First-principles data

Q: What does PBE+D3(BJ) give for a two-dimensional crystal of CdCl2 (two layers, parallel, Cl over Cd)?
A: The VBM depth below vacuum is 7.98 eV.

Task: estimate the PET-OMat-S (machine-learned potential) result for NbHfCN (R3m, rhombohedral).
Answer: ΔH_f -1.13 eV per atom

Task: estimate the r²SCAN result for a sheet of BiSbTe3 (two layers, turned 180°, Te over Te) (remark: doubtful).
Answer: VBM depth below vacuum 5.11 eV

Q: What does MS2 give for a two-dimensional crystal of Sb2SeTe2 (two layers, turned 180°, Te over Se)?
A: The calculated bandgap is 0.39 eV.

Q: What does GGA-PBE give for face-centered cubic Co?
A: The cell volume per atom is 10.9 Å³/atom.
Experiment gives it a volume of 11.13 Å³/atom (291 K, diffraction).

Q: What does PBEsol+D3 give for a two-dimensional crystal of In2Te3 (remark: doubtful: it includes the strain energy of another functional's geometry)?
A: The ΔH_f is -0.15 eV per atom.

Q: What does PW91 give for MnInO3 (P63/mmc, hexagonal) (remark: not the ground state)?
A: The net magnetic moment μ is 0.79 μ_B/atom.

Q: What does GGA-PBE give for AlLiS2 (P3m1, trigonal) (remark: doubtful)?
A: The directional harmonic mean hole mass ⟨1/m_h*⟩⁻¹ is 0.985 m0.